Simulation summary

1. wurtzite InP [P63mc]: HSE06 calculated minimum direct energy gap 1.564 eV; vs experiment: InP (P63mc): band gap 1.42 eV (nanostructure, 300 K, photoluminescence)